DFT results

Formula & Space group & Functional & Result & experiment \\
\hline
BaCo2S4 & I4/m & r2SCAN & computed minimum direct band gap 0.31 eV & - \\
tetragonal In1 Na1 Te2 & No. 140 & HSE06 & computed minimum direct band gap 1.53 eV & - \\
BrCl3O & P21 & rev-vdW-DF2 & computed minimum direct band gap 1.35 eV & - \\
tetragonal Ge1 Hg2 Te4 & No. 82 & HSE06 & computed minimum direct band gap 0.79 eV; computed energy gap including spin-orbit interaction 0.49 eV & band gap 0.4 eV (polycrystal, Goldsmid-Sharp estimate from the measured Seebeck maximum) \\
hexagonal Cl3 Cs1 Nb1 & No. 194 & r2SCAN & computed minimum direct band gap 1.58 eV & - \\
rhombohedral F3 Na1 Sn1 & No. 161 & HSE06+D3 & computed minimum direct band gap 5.05 eV; density ρ 4.01 g/cm³; energy relative to competing phases 25 meV per atom & - \\
monoclinic Cs1 O8 P2 Ta1 & No. 12 & HSE06 & computed minimum direct band gap 5.20 eV & - \\
orthorhombic Cd1 Li2 S4 Si1 & No. 33 & HSEsol & computed minimum direct band gap 4.13 eV; density ρ 2.88 g/cm³; energy relative to competing phases -31 meV per atom & Cd1 Li2 S4 Si1 (Pmn21): band gap 3.76 eV; Cd1 Li2 S4 Si1 (orthorhombic, Pmn21): density 2.88 g/cm³ (X-ray density) \\